Computed values

Within PBE+D3(BJ), rhombohedral Zn2AsI (R3m) is found to have a cell volume per atom of 27 A^3/atom.
cubic SrTiO3 (uniaxially strained by +2% along [001]) was studied in DFT (PBE) (remark: doubtful), where its directionally averaged hole effective mass (harmonic mean) equals 1.221 mₑ.
Within DFT (PBE), hexagonal YGa5 (P6/mmm) is found to have a cell volume per atom of 20 A^3/atom.
half-Heusler ScNiSb was studied in PBEsol+U, where its Hill-averaged shear modulus GH equals 70.16 GPa, its Young's modulus (Voigt–Reuss–Hill average) equals 175.0 GPa, its C11 equals 218.0 GPa, its C12 equals 63.95 GPa, its C44 equals 65.92 GPa and its Poisson's ratio νH in the Hill approximation equals 0.247.
Within GFN1-xTB (tight binding), orthorhombic SnSi3C4 (Amm2) (uniaxially strained by +1.6% along [100]) is found to have a cell volume per atom of 12 A^3/atom.
Within DFT (PBE), MgSnSeTe (P4/mmm) is found to have a density of 5.310 g/cm³, a mean nearest-neighbour (NN) spacing of 2.985 angstrom, a unit-cell parameter a of 4.221 angstrom, a c-axis length of 6.135 angstrom and a mean bond length between the Mg site and its 6 nearest neighbours of 3.012 angstrom.
Within DFT (PBE), Co3O4 (Fd-3m) (+4.5% biaxial strain in the (001) plane, other dimensions held) (remark: doubtful; without LO-TO splitting) is found to have a highest-frequency Γ mode without LO–TO splitting of 513 cm⁻¹. In experiments on Co3O4 (Fd-3m), the highest zone-centre phonon is 690 cm⁻¹ (roughly, at room temperature, by Raman scattering, on a polycrystal).
Within DFT (PBEsol), γ-In2Se3 is found to have a theoretical electronic band gap of 1.0 eV. Measurements on it find a band gap of 1.81 eV (γ).
monoclinic NiCu2Al (P2/m) (+3.6% isotropic strain within the (010) plane) was studied in optB88-vdW, where its density of states N(E) averaged over approximately EF ± 0.2 eV equals 0.429 states/eV per atom, its average Fermi velocity equals 5.552 10⁵ m/s, its energy difference ΔE with respect to the unstrained lattice equals 19.40 meV/atom and its ⟨σ∥⟩ (tension positive) equals 6.977 GPa.
Within DFT (PBE), CaBi2SnO6 (R-3) (+1.5% biaxial strain in the (0001) plane) is found to have an energy difference ΔE with respect to the unstrained lattice of 3.659 meV/atom and a ⟨σ∥⟩ (tension positive) of 2.598 GPa.
Within DFT (r2SCAN), B1 BaO is found to have a cell volume per atom of 22 A^3/atom.
A nanosheet of MoSeTe (uniaxial ΔL/L0 = +1.5% along the in-plane direction orthogonal to a shortest lattice vector) was studied in DFT (PBEsol) (remark: without LO-TO splitting), where its highest-frequency Γ mode without LO–TO splitting equals 320 cm⁻¹.